First-principles data

Compound	Space group	System	Method	Remark	Result	expt.
In3GaTe4	No. 156	-	PBE+D3(BJ)	-	calculated energy band gap 0.2 eV	-
GeSiO4	No. 150	(0001) in-plane biaxial strain of -2%	DFT (r2SCAN)	-	strain perpendicular to the (0001) plane 0.616 %	-
VWCN	Pmn21	-	DFT-LDA	-	density 11.74 g/cm³; mean nearest-neighbour distance 2.107 angstrom; lattice parameter along the a axis 2.807 angstrom; cell length b 5.441 angstrom; unit-cell edge length c 4.832 angstrom; average nearest-neighbor distance at the 6-coordinate V site 2.111 angstrom	-
fcc Ru	-	-	DFT-LDA	-	stiffness matrix element C44 273.3 GPa; VRH Poisson's ratio 0.256; v_L (polycrystal) 7.032 km s⁻¹; polycrystalline transverse sound velocity 4.028 km s⁻¹; θ_D from the mean sound velocity 565.4 K	Ru (A3, P63/mmc): Debye temperature = 580 K; Ru (P63/mmc): longitudinal speed of sound = 6.75 km/s (single crystal); Ru (hcp, P63/mmc): Poisson's ratio = 0.25, transverse speed of sound = 3740 m/s
AuBiS2	No. 156	6 GPa	DFT (PBEsol)	-	density of states within about 0.2 eV of the Fermi energy 0.294 states/eV per atom; average Fermi velocity 4.411 10⁵ m/s	-
Zr2TiGeO8	No. 8	(100) in-plane biaxial strain of +2%	DFT (PBEsol)	-	calculated smallest direct gap 3.548 eV	-
rock-salt ZrN	Fm-3m	+2.25% uniaxial strain along [001], other dimensions held	AM05	-	density of states within about 0.2 eV of the Fermi energy 0.337 states/eV per atom; average Fermi velocity 10.01 10⁵ m/s; elastic strain energy 9.780 meV atom⁻¹; uniaxial tensile stress (negative in compression) 11.34 GPa	-
BeBr2	Ibam	-1.2% uniaxial strain along [001]	PBE+D3(BJ)	-	lattice parameter along the a axis 5.507 angstrom; cell length b 10.47 angstrom; unit-cell edge length c 5.433 angstrom; density 3.578 g/cm³; mean nearest-neighbour distance 2.186 angstrom; shortest center-to-vertex distance in the Be coordination polyhedron 2.186 angstrom	BeBr2 (Ibam): a = 5.569, b = 10.405, c = 5.543 Å (diffraction, on the paper's own axes); unstrained BeBr2 (Ibam): density = 3.47 g/cm³ (printed as specific gravity)
MnPtS4	No. 10	cell parameters taken from TiPtS4	rev-vdW-DF2	doubtful: the gap is so narrow that the bands may be crossed or inverted	calculated energy band gap 0.1 eV	-
InAlO3	No. 161	-	DFT (PBE)	-	volume 11 A^3/atom	-
CSi7	No. 156	1.5 GPa	MEAM (force field)	-	volume 17 A^3/atom	-
Cs3MgBr5	I4/mcm	-	TPSS	doubtful	harmonic mean of the directional hole effective masses 2.417 m_0	-
B2NAs	No. 115	-0.5% [001] uniaxial strain	rVV10	-	volume 10 A^3/atom	-
SnSi5Ge6	No. 25	-1.5% [100] uniaxial strain	AM05	-	calculated energy band gap 0.2 eV	-
CdAuP3	No. 12	(010) in-plane biaxial strain of -1%	WC	-	calculated energy band gap 0.0 eV	-
Mg8S7Se	No. 156	[0001] axis strained by +1%, remaining dimensions unchanged	DFT (r2SCAN)	-	CBM effective mass 0.27 m_0	-